## Ge3Si11C2 (Cm)
MACE-MPA-0 (machine-learned potential) results
volume: 18 Å³/atom

## W3Ge2Si4 (C2/m, No. 12)
MACE-MPA-0 (machine-learned potential) results
volume: 14 Å³/atom

## Ca2SeSO6 (Pmn21, No. 31)
GGA-PBE results
volume: 15 Å³/atom

## Sn3PtSe7S (Cm, No. 8)
PET-OMat-S (machine-learned potential) results
volume: 27 Å³/atom

## antiperovskite Ca3PbO (Pm-3m, No. 221)
GGA-PBE results
volume: 23 Å³/atom
measured: volume = 22.77 Å³/atom (diffraction)

## TiW2 (Fmmm)
GGA-PBEsol results
volume: 16 Å³/atom

## LiMg2Pt (Fm-3m, No. 225)
GGA-PBEsol results
volume: 16 Å³/atom

## Zn2Sn2Sb3P (P1, No. 1)
r²SCAN results
volume: 29 Å³/atom

## Pb5S4Se (I4/mmm, No. 139)
PET-MAD-S 1.6 (machine-learned potential) results
volume: 27 Å³/atom

## ZnTe (zinc telluride)
revPBE+D3(BJ) results
volume: 28 Å³/atom
measured: volume = 28.08 Å³/atom (diffraction)

## Al3N2As (P3m1, No. 156)
PET-OMAD-S (machine-learned potential) results
volume: 14 Å³/atom

## InAl4P3As2 (Cm, No. 8)
PET-OMat-S (machine-learned potential) results
volume: 23 Å³/atom